fcc cobalt; revPBE; bulk modulus: 198 GPa [measured: bulk modulus = 187 GPa (fcc)]
MgCoO2 (magnesium cobalt oxide) in #160; rigid-ion Morse (force field) (remark: not the ground state); bulk modulus: 120 GPa
Hg5S4Se in Cm; MACE-MPA-0 (machine-learned potential); bulk modulus: 46 GPa
PbNbAsO6 in #149; r2SCAN; bulk modulus: 115 GPa
MgZnSe2 (magnesium zinc selenide) in #156; PBEsol; bulk modulus: 55 GPa
In2PSb in P3m1; PBE; bulk modulus: 45 GPa
AlBNSb in P3m1; LDA; bulk modulus: 121 GPa
zinc oxide in #216; LDA+U; bulk modulus: 167 GPa [measured: ZnO (zincite, P63mc): bulk modulus = 142.6 GPa (single crystal, 298 K, adiabatic, constant electric field)]
ScInGa2O6 in R3; PBEsol; bulk modulus: 194 GPa
zinc blende magnesium selenide; PET-OMat-S (machine-learned potential); bulk modulus: 45 GPa [measured: MgSe (Fm-3m): bulk modulus = 62.8 GPa (powder, energy-dispersive X-ray diffraction under pressure)]
face-centered cubic technetium; MACE-MPA-0 (machine-learned potential); bulk modulus: 270 GPa [measured: Tc (hcp, P63/mmc): bulk modulus = 281 GPa (polycrystal, 298 K)]
K2Al2SO3 in #166; SevenNet-0 (machine-learned potential); bulk modulus: 64 GPa
cubic lead titanate; r2SCAN; bulk modulus: 197 GPa [measured: PbTiO3 (tetragonal perovskite, P4mm): bulk modulus = 82.4 GPa (298 K, Birch-Murnaghan fit with K0' fixed at 4, high-pressure X-ray diffraction)]
Nb-V compound Nb7V in #10; PET-OMAD-S (machine-learned potential); bulk modulus: 149 GPa
SrPbSn2O6 (strontium lead tin oxide) in #123; PBEsol; bulk modulus: 160 GPa
MnFePtPd in Cmmm; MACE-MPA-0 (machine-learned potential); bulk modulus: 157 GPa
La4O4SSe in #10; SevenNet-0 (machine-learned potential); bulk modulus: 88 GPa
BaCa3 in Fm-3m, on the lattice of BaSr3; PBEsol; bulk modulus: 8 GPa
cubic indium nitride; PBEsol; bulk modulus: 135 GPa [measured: InN (wurtzite, P63mc): bulk modulus = 125 GPa (X-ray diffraction)]
Pb4Al2TaNbO12 in #139, fixed Ba4Al2TaNbO12 cell; PBE; bulk modulus: 138 GPa
TaC in F-43m; PBE; bulk modulus: 227 GPa [measured: TaC (Fm-3m): bulk modulus = 330 GPa]
CoPtNi2Si4 in Pm; GFN1-xTB (tight binding) (remark: doubtful: it relaxed to a cell whose proportions differ from the given one's by over 8%); bulk modulus: 124 GPa
VWCO in #160; PET-OMAD-S (machine-learned potential); bulk modulus: 205 GPa
Al3AsS3 in #160; PBEsol; bulk modulus: 44 GPa